Simulation summary

AgNa2BiBr6 in R3, with the lattice vectors of KNa2BiBr6
functional: PBEsol
remark: without LO-TO splitting
highest phonon wavenumber at q = 0 (without LO–TO splitting): 143 cm-1

ZrMoN in P4/nmm, at p = 16 GPa
functional: MACE-MPA-0 (machine-learned potential)
remark: without LO-TO splitting
highest phonon wavenumber at q = 0 (without LO–TO splitting): 615 cm-1

AlB2-type VB2 in P6/mmm, shear strain of +4.5% between the [0001] and [1-100] directions
functional: r2SCAN
remark: without LO-TO splitting
highest phonon wavenumber at q = 0 (without LO–TO splitting): 937 cm-1

MgBeZn2Te4 in R3m
functional: r2SCAN
remark: without LO-TO splitting
highest phonon wavenumber at q = 0 (without LO–TO splitting): 466 cm-1

HfVO4 in I41md
functional: PET-OMat-S (machine-learned potential)
remark: without LO-TO splitting
highest phonon wavenumber at q = 0 (without LO–TO splitting): 780 cm-1

Rb2AuCuSe2 in C2/m
functional: SevenNet-0 (machine-learned potential)
remark: without LO-TO splitting
highest phonon wavenumber at q = 0 (without LO–TO splitting): 260 cm-1

SrNiRuGe2 in I-4m2, +3% biaxial strain in the (001) plane
functional: r2SCAN
remark: without LO-TO splitting
highest phonon wavenumber at q = 0 (without LO–TO splitting): 264 cm-1

Sn5Si7 in Cm, at p = 3 GPa
functional: PET-OMAD-S (machine-learned potential)
remark: without LO-TO splitting
highest phonon wavenumber at q = 0 (without LO–TO splitting): 495 cm-1

zinc-blende SiGe in F-43m, +2.4% biaxial strain in the (110) plane, other dimensions held
functional: PET-MAD-S 1.6 (machine-learned potential)
remark: without LO-TO splitting
highest phonon wavenumber at q = 0 (without LO–TO splitting): 396 cm-1
measured: Si0.5Ge0.5 (diamond-type random alloy, Fd-3m): highest zone-centre phonon = 490 cm⁻¹ (film, 300 K, Raman scattering)

Pb2SiS4 in Ama2
functional: PBEsol
remark: without LO-TO splitting
highest phonon wavenumber at q = 0 (without LO–TO splitting): 504 cm-1

In2NP in P3m1
functional: vdW-DF3-opt2
remark: without LO-TO splitting
highest phonon wavenumber at q = 0 (without LO–TO splitting): 510 cm-1

K3Au3P2 in R-3m
functional: r²SCAN+D4
remark: without LO-TO splitting
highest phonon wavenumber at q = 0 (without LO–TO splitting): 346 cm-1

Ti2Nb in Cmcm
functional: PBEsol
remark: without LO-TO splitting
highest phonon wavenumber at q = 0 (without LO–TO splitting): 244 cm-1

PtPbS in Pca21
functional: PET-MAD-S 1.6 (machine-learned potential)
remark: without LO-TO splitting
highest phonon wavenumber at q = 0 (without LO–TO splitting): 291 cm-1

Al2Ga2P3As in P3m1
functional: MACE-MPA-0 (machine-learned potential)
remark: without LO-TO splitting
highest phonon wavenumber at q = 0 (without LO–TO splitting): 410 cm-1

SrZn2P2 in P-3m1, at p = 6 GPa
functional: PBEsol
remark: without LO-TO splitting
highest phonon wavenumber at q = 0 (without LO–TO splitting): 325 cm-1
measured: SrZn2P2 (P-3m1): highest zone-centre phonon = 313 cm⁻¹ (film, Raman)

Ag4Au2TaNbS8 in P-4m2, -3% biaxial strain in the (001) plane
functional: HSE06
remark: without LO-TO splitting
highest phonon wavenumber at q = 0 (without LO–TO splitting): 403 cm-1

SrHfSb in I4/mmm
functional: SG4
remark: without LO-TO splitting
highest phonon wavenumber at q = 0 (without LO–TO splitting): 163 cm-1

WNbZrSnS8 in P-1
functional: GFN1-xTB (tight binding)
remark: without LO-TO splitting
highest phonon wavenumber at q = 0 (without LO–TO splitting): 364 cm-1

Be5Pt in F-43m, shear strain of +3.38% between the [001] and [110] directions
functional: r2SCAN
remark: without LO-TO splitting
highest phonon wavenumber at q = 0 (without LO–TO splitting): 900 cm-1

CdHg2Zn2Te5 in R3m, on the lattice of MgHg2Zn2Te5
functional: r2SCAN
remark: without LO-TO splitting
highest phonon wavenumber at q = 0 (without LO–TO splitting): 188 cm-1

CaMnRhP2 in I-4m2, +1% [100] uniaxial strain, lateral dimensions fixed
functional: MACE-MPA-0 (machine-learned potential)
remark: without LO-TO splitting
highest phonon wavenumber at q = 0 (without LO–TO splitting): 319 cm-1

PdPtH6 in R-3, ε_biax = +0.8% in the (10-10) plane
functional: PBEsol
remark: without LO-TO splitting
highest phonon wavenumber at q = 0 (without LO–TO splitting): 1984 cm-1

InScCu2O2Te2 in P4mm
functional: HSE06
remark: without LO-TO splitting
highest phonon wavenumber at q = 0 (without LO–TO splitting): 506 cm-1

β-HgS in F-43m, -1% uniaxial strain parallel to [001]
functional: PBEsol+D3
remark: doubtful: the differences between the cells may be largely numerical noise or rounding; without LO-TO splitting
highest phonon wavenumber at q = 0 (without LO–TO splitting): 218 cm-1
measured: HgS (F-43m): highest zone-centre phonon = 177 cm⁻¹ (film, optical spectra)

CaCdBr2 in R-3m
functional: HSE06
remark: without LO-TO splitting
highest phonon wavenumber at q = 0 (without LO–TO splitting): 237 cm-1

high-temperature tetragonal NbPO5, +1.6% (100) biaxial strain, out-of-plane dimension fixed
functional: r2SCAN
remark: without LO-TO splitting
highest phonon wavenumber at q = 0 (without LO–TO splitting): 1152 cm-1

YPdP in P63/mmc, +3% biaxial strain in the (0001) plane, other dimensions held
functional: HISS
remark: without LO-TO splitting
highest phonon wavenumber at q = 0 (without LO–TO splitting): 257 cm-1

CdSnPAs in I212121, +2% (100) biaxial strain, out-of-plane dimension fixed
functional: r2SCAN
remark: without LO-TO splitting
highest phonon wavenumber at q = 0 (without LO–TO splitting): 306 cm-1

Cu3Sn in P63/mmc, shear strain of +1.5% between the [1-100] and [11-20] directions
functional: r2SCAN
remark: without LO-TO splitting
highest phonon wavenumber at q = 0 (without LO–TO splitting): 224 cm-1

In2SnF4 in I4/mmm, with the lattice vectors of In2PbF4
functional: LDA
remark: without LO-TO splitting
highest phonon wavenumber at q = 0 (without LO–TO splitting): 334 cm-1

BaRuIn3 in Pm-3m
functional: HSE06
remark: without LO-TO splitting
highest phonon wavenumber at q = 0 (without LO–TO splitting): 254 cm-1